Mg2ZnO3 [P3m1, no. 156], P3m1 ordered phase, 17% dissimilar pairs
functional: MACE-MPA-0 (machine-learned potential)
formation energy: -2.37 eV/atom

TaW2SnSe3S5 [P3m1, no. 156]
functional: PBE+D3(BJ)
formation energy: -0.63 eV/atom

PtPd2IrSi4 [Pm, no. 6]
functional: r2SCAN meta-GGA
formation energy: -0.64 eV/atom

ordered Hf0.5Ti0.5O2 [R-3m, no. 166]
functional: SevenNet-l3i5 (machine-learned potential)
formation energy: -3.10 eV/atom
measured: HfTiO4 (orthorhombic alpha-PbO2 type, disordered, Pbcn): formation enthalpy = -2034 kJ/mol, or -3.513 eV/atom (powder, 298 K, oxide-melt solution calorimetry with tabulated oxide enthalpies)